DFT results

Formula  Space group  Case  Functional  Mean atomic volume [Å^3/atom]  experiment
AgMo3  Pm-3m, No. 221  -  PBE  15.9  -
NiPt  R-3m, No. 166  -  AM05  12.9  -
TbNi9Si4  I4/mcm, No. 140  -  PBE  12.3  -
W7Mo  P-4m2, No. 115  ε_[001] = -0.8%, uniaxial  EAM (force field)  16.5  -
VMo2TaC4  R3m  -  PBE  10.3  -
Mo2Se3Te  P-6m2, No. 187  ordered, space group P3m1, 15% unlike pairs  PBE+D3(BJ)  20.7  -
LiCaP  P-62m, No. 189  biaxially strained by +1% in the (0001) plane  AM05  19.3  -
PtPdTe4  C2/m, No. 12  biaxially strained by +1.6% in the (001) plane  PBEsol  24.4  -
RhRu4  R-3m, No. 166  -  PET-OMat-S (machine-learned potential)  13.9  -
Pb2LaNbO6  C2/m, No. 12  biaxially strained by +1% in the (010) plane  PBE  16.1  -
SiC  Pm, No. 6  -  AM05  10.1  SiC (R3m): volume = 10.33 Å³/atom (diffraction)
BaFe2HfO6  R-3c, No. 167  -  PBE+U  15.6  -
Ru2IrNi2Al5  P4mm  +1.5% biaxial strain in the (001) plane  PBEsol  12.9  -
Ca2NI  R-3m  -  SevenNet-0 (machine-learned potential)  23.3  -
KNaSb2O6  R3  -  SevenNet-0 (machine-learned potential)  15.4  -
Te3MoO12  P4/mmm, No. 123  -  PET-MAD-S 1.6 (machine-learned potential)  13.6  -